Computed values

Crystal & Space group & System & Method & Volume [Å³/atom] & measured \\
\hline
MnTiSr$_2$Se$_6$ & Fm-3m, No. 225 & - & DFT (LDA) & 22.7 & - \\
L12 ZrIr3 & Pm-3m & - & revPBE & 15.9 & volume 15.33 Å³/atom (diffraction) \\
InPO$_4$ & Pnma, No. 62 & +2.4% uniaxial strain along [010] & DFT (PBEsol) & 12.6 & unstrained InPO4 (Cmcm): volume 11.75 Å³/atom (diffraction) \\
TiHfN$_2$ & C2/m, No. 12 & +4.5% biaxial strain in the (100) plane & MACE-MPA-0 (machine-learned potential) & 11.3 & - \\
rutile VO2 & P42/mnm & -2% biaxial strain in the (001) plane & DFT (PBEsol) & 9.4 & unstrained VO2 (P42/mnm): volume 9.77 Å³/atom (diffraction) \\
tetragonal SnSrO$_3$ & - & - & DFT (PBE) & 13.8 & SnSrO3 (Pnma): volume 13.13 Å³/atom (diffraction) \\
Zr$_2$Sr$_3$O$_7$ & I4/mmm, No. 139 & - & DFT (PBE) & 15.2 & - \\
Pb2GeSiO8 & Pm & - & DFT (PBEsol) & 11.3 & - \\
BiNbO4 & Pnna & - & DFT (r2SCAN) & 14.0 & volume 13.83 Å³/atom (diffraction) \\
Zn$_2$CdMgSe$_4$ & Pm, No. 6 & - & PET-MAD-S 1.6+D3(BJ) (machine-learned potential) & 24.6 & - \\
CdPb$_5$Te$_6$ & C2/m, No. 12 & - & GFN1-xTB (tight binding) & 30.1 & - \\
PdTiSi$_2$ & Pmc2$_1$, No. 26 & -2.4% uniaxial strain along [001] & DFT (PBEsol) & 14.3 & - \\
AlB$_3$N$_2$P$_2$ & R3m, No. 160 & at 6 GPa & GFN1-xTB (tight binding) & 10.2 & - \\
MgPbS$_2$ & R3m, No. 160 & at 6 GPa & SevenNet-0 (machine-learned potential) & 25.0 & - \\
Al$_5$Mg & P2/m, No. 10 & - & DFT (PBE) & 17.4 & - \\
HfZr$_3$O$_8$ & Amm2, No. 38 & - & MACE-MPA-0+D3(BJ) (machine-learned potential) & 11.4 & - \\
Ga$_2$Cd$_4$O$_7$ & P6$_3$/mmc, No. 194 & - & DFT (PBEsol) & 13.7 & - \\
Cd$_4$S$_3$Se & Cm, No. 8 & at 6 GPa & PET-OMAD-S (machine-learned potential) & 23.5 & - \\
Ta$_2$LiKO$_6$ & R3, No. 146 & +3% uniaxial strain along [0001] & DFT (PBEsol) & 12.6 & - \\
BiTaTe4 & P-6m2 & -0.75% uniaxial strain along [11-20] & rev-vdW-DF2 & 29.9 & - \\
Ti$_2$SSe$_3$ & P3m1, No. 156 & - & PBE+D3(BJ) & 19.9 & - \\
TiZr$_2$HfSi$_8$ & Cm, No. 8 & - & SevenNet-0 (machine-learned potential) & 16.2 & - \\
WMoO6 & P4mm & - & revTPSS & 14.4 & - \\
Ta$_3$NaO$_8$ & Pmmn, No. 59 & - & DFT (PBEsol) & 14.3 & Ta3NaO8 (Ibam): volume 11.05 Å³/atom (diffraction) \\